{"formula": "BaRhSnGe2", "sg": "I4mm", "xc": "MACE-MPA-0 (machine-learned potential)", "volume [Å³/atom]": 23.7}
{"formula": "CsCu2BiCl6", "sg": "R-3, no. 148", "xc": "DFT-PBEsol", "volume [Å³/atom]": 32.3}
{"formula": "Cd2Mg3ZnTe6", "sg": "P1", "xc": "hybrid DFT (HSE06)", "volume [Å³/atom]": 33.4}
{"formula": "Nb3HfCN3", "sg": "I4mm, no. 107", "xc": "MACE-MPA-0 (machine-learned potential)", "volume [Å³/atom]": 11.3}
{"formula": "Au4SnSiBi4", "sg": "Pm", "case": "+1.5% biaxial strain in the (001) plane", "xc": "DFT (r2SCAN)", "volume [Å³/atom]": 26.5}
{"formula": "LaHfSbO6", "sg": "P312, no. 149", "xc": "r2SCAN+D3(BJ)-ATM", "volume [Å³/atom]": 14.3}
{"formula": "InSb2GaAlAs5", "sg": "Cm, no. 8", "xc": "DFT (r2SCAN)", "volume [Å³/atom]": 27.4}
{"formula": "WGe2", "sg": "I4/mmm, no. 139", "xc": "hybrid DFT (HSE06)", "volume [Å³/atom]": 14.9}
{"formula": "Si3C", "sg": "P3m1, no. 156", "case": "at 3 GPa", "xc": "hybrid DFT (HSE06)", "volume [Å³/atom]": 14.4}
{"formula": "Y2MoO6", "sg": "I-42m, no. 121", "xc": "DFT-PBEsol", "volume [Å³/atom]": 14.0, "expt.": "Y2MoO6 (C2/c): volume = 12.70 Å³/atom (diffraction)"}
{"formula": "MgCoGe", "sg": "P4/nmm", "case": "+1.5% biaxial strain in the (001) plane", "xc": "rev-vdW-DF2", "volume [Å³/atom]": 15.6}
{"formula": "InPO4", "sg": "I41/amd", "xc": "DFT-PBEsol", "volume [Å³/atom]": 11.1, "expt.": "InPO4 (Cmcm): volume = 11.75 Å³/atom (diffraction)"}
{"formula": "CuAgHgSnSe2Te2", "sg": "C2, no. 5", "case": "+1.6% equibiaxial strain in (010)", "xc": "PET-OMat-S (machine-learned potential)", "volume [Å³/atom]": 30.3}
{"formula": "H2P2ZrO6", "sg": "P-3, no. 147", "xc": "r2SCAN+D3(BJ)", "volume [Å³/atom]": 12.4, "expt.": "H2P2ZrO6 (P-3m1): volume = 12.89 Å³/atom (diffraction)"}
{"formula": "LiYSe2", "sg": "I41/amd, no. 141", "xc": "hybrid DFT (HSE06)", "volume [Å³/atom]": 23.2}
{"formula": "CaAu3B", "sg": "P-6m2, no. 187", "xc": "DFT-PBEsol", "volume [Å³/atom]": 17.4}
{"formula": "InAlPAs", "sg": "Pmm2", "case": "-2.4% biaxial strain in the (010) plane", "xc": "MACE-MPA-0+D3(BJ) (machine-learned potential)", "volume [Å³/atom]": 23.4}
{"formula": "Ti6FeRuRh4", "sg": "I4/mmm, no. 139", "xc": "DFT (r2SCAN)", "volume [Å³/atom]": 14.4}
{"formula": "C2ClNO", "sg": "P-1, no. 2", "case": "at 3 GPa", "xc": "HSE06+D3(BJ)", "volume [Å³/atom]": 14.5}
{"formula": "Cd2HgSeTe2", "sg": "Cm", "xc": "DFT (LDA)", "volume [Å³/atom]": 31.3}
{"formula": "ZrRh2Pd", "sg": "P4/mmm, no. 123", "xc": "DFT-PBEsol", "volume [Å³/atom]": 15.1}
{"formula": "MgZnO2", "sg": "P-4m2, no. 115", "xc": "DFT (r2SCAN)", "volume [Å³/atom]": 11.8}
{"formula": "MgCdZn5Te7", "sg": "R3m", "xc": "DFT-PBEsol", "volume [Å³/atom]": 29.5}
{"formula": "Mg2Hf3Cu", "sg": "P4/mmm, no. 123", "xc": "DFT-PBEsol", "volume [Å³/atom]": 19.4}
{"formula": "RbPbTlBr6", "sg": "P312, no. 149", "case": "+1.5% equibiaxial strain in (11-20)", "xc": "r2SCAN+rVV10", "volume [Å³/atom]": 38.8}
{"formula": "Mg6CdZnO8", "sg": "P4/mmm, no. 123", "xc": "DFT-PBEsol", "volume [Å³/atom]": 10.0}
{"formula": "Mg3Zn2S4Te", "sg": "P1, no. 1", "xc": "AM05", "volume [Å³/atom]": 23.0}
{"formula": "In4Bi", "sg": "P-3m1, no. 164", "case": "+1.6% strain applied along the [1-100] axis", "xc": "DFT (LDA)", "volume [Å³/atom]": 26.4}
{"formula": "Ta3NbAs4", "sg": "C2, no. 5", "xc": "r2SCAN+SOC", "volume [Å³/atom]": 17.4}
{"formula": "CaCdO2", "sg": "P4/mmm", "xc": "hybrid DFT (HSE06)", "volume [Å³/atom]": 13.4}
{"formula": "MgCd2HgSe4", "sg": "I-42m, no. 121", "xc": "PET-OMAD-S (machine-learned potential)", "volume [Å³/atom]": 27.8}
{"formula": "Hg2Ge2P3As", "sg": "C2, no. 5", "xc": "DFT (LDA)", "volume [Å³/atom]": 22.8}